First-principles data

Within HSE06, with r2SCAN's spin-orbit correction, tetragonal ZnSiSe$_3$ in I-42d (wavelength: 355, thickness: 2000, diameter: 50, bias: 3, gap: HSE06, bands: semilocal) is found to have a calculated energy gap of the photodiode's absorbing layer of 3.04 eV. Within first-order quasi-harmonic phonons in HSE06 (with r2SCAN's k-mesh correction), fluorite-type CoSi$_2$ is found to have a V(300 K) from first-order QHA with HSE06 of 12.51 Å3/atom and an absolute ratio of negative- to positive-Grüneisen mode contributions to thermal expansion at room temperature (HSE06) of 0.00 %. Measurements on CoSi2 (Fm-3m) find a volume of 12.87 Å³/atom (diffraction). chalcopyrite Ga$_{0.5}$Al$_{0.5}$P (carriers: holes) was studied in full matrix elements in PBEsol, on HSE06's bands, where its μ$_p$ (full-matrix-element calculation) equals 170 cm²/(V s). Within r2SCAN, monoclinic ordered AgAlSe$_{1.5}$S$_{0.5}$ in C2 is found to have an electronic contribution to the dielectric constant from r2SCAN of 5.89. Within r2SCAN, inverse Heusler GaCoFe$_2$ is found to have a mass density of 8.51 g/cm³, a decomposition energy ΔE$_d$ (compound minus competing phases) of 70 meV atom⁻¹, a cohesive energy of 4.33 eV atom⁻¹ and a N(E$_F$) of 0.69 per eV per atom. tetragonal ordered Sr$_2$Ge$_{0.5}$Si$_{0.5}$B$_2$O$_7$ in P-4 was studied in G0W0 from r2SCAN (with r2SCAN's spin-orbit coupling added), where its calculated lowest direct energy gap at the G0W0 level including spin–orbit interaction equals 7.79 eV and its calculated difference between the direct and fundamental band gaps (G0W0+SOC) equals 0.16 eV. tetragonal SnBeLi$_2$Te$_4$ in I-4 (gap: G0W0, wavelength: 248, period: 100, width: 30, height: 150) was studied in Meep, on r2SCAN+rVV10 with the gap of G0W0 from r2SCAN, where its 248 nm extinction ratio as a wire-grid polarizer equals 43.4 dB and its wire-grid polarizer transmittance at 248 nm equals 39 %. Within r2SCAN, SrCaSn2O6 in R3 is found to have a formation energy per atom of -2.5 eV atom⁻¹.